First-principles data

Formula  Space group  Case  Method  Average volume per atom [Å3/atom]  observed
monoclinic K2SnZn2Te4  C2/m  -  LDA  30.4  -
BaV2As2O11  R-3m  -  r2SCAN  14.1  -
rhombohedral GeBi2Te4  R-3m  [1-100] axis strained uniaxially by -3.6%  LDA  30.8  unstrained GeBi2Te4 (R-3m): volume = 29.61 Å³/atom (diffraction)
tetragonal ordered ZnGe0.5Si0.5Sb2  I-42m  -  PBEsol  27.6  -
monoclinic Ag2Cu3Al2  C2/m  [001] axis strained uniaxially by -1%  HSE06  14.3  -
ZrSiO4  I41/amd  +3% biaxial strain in the (110) plane  r2SCAN  11.2  unstrained ZrSiO4 (I41/amd): volume = 10.90 Å³/atom (diffraction)
trigonal Cd3Se2Te  P3m1  -  PBEsol+D3  29.4  -
trigonal In4Al2P3Sb3  P3m1  [11-20] axis strained uniaxially by -0.8%  r²SCAN+D3(BJ)  27.9  -
zircon-type LuVO4  I41/amd  at 6 GPa  PBEsol  12.2  LuVO4 (I41/amd) at ambient pressure: volume = 12.80 Å³/atom (298 K, diffraction)
tetragonal Ti3Co2Ga  P4/mmm  -  HSE06  13.7  -
rhombohedral ordered Ge0.5Si0.5C  R3m  P = 15 GPa  GFN1-xTB (tight binding)  11.3  -
CdZn7Se2Te6  Pmm2  +0.8% biaxial strain in the (010) plane  Stillinger-Weber (force field)  27.8  -
rock salt ScSe  -  -  MS2  20.2  volume = 20.09 Å³/atom (diffraction)
hexagonal TiW3N4  P-6m2  -  LDA  9.7  -
orthorhombic Sr2Ag  Pnnm  -  HSE06  45.0  -
orthorhombic Li2CdGeSe2Te2  Fmm2  ε_biax = -1% in the (010) plane  r2SCAN  27.3  -
monoclinic Ge3O4  P2_1/c  -  r²SCAN+rVV10  12.7  -
tetragonal La8AgAuAl2  I4/mmm  -  r2SCAN  30.0  -
rhombohedral Sr2SbBr  R-3m  -  PBEsol  35.3  -
β-cristobalite SiO2  I-42d  ε_biax = +4.5% in the (100) plane  WC  17.3  unstrained SiO2 (P3221): volume = 12.56 Å³/atom (diffraction)
Al2PSb  P3m1  +3% biaxial strain in the (0001) plane  PET-OMAD-S (machine-learned potential)  25.5  -
CsCl-type NiMn  -  [111] axis strained uniaxially by +1.5%  LDA  11.5  unstrained NiMn (Pm-3m): volume = 13.23 Å³/atom (diffraction)
orthorhombic MgCN2  Pnma  P = 6 GPa  r2SCAN  9.9  -
orthorhombic ordered Hf0.5Zr1.5CN  Pmmm  -  r²SCAN+SOC  12.4  -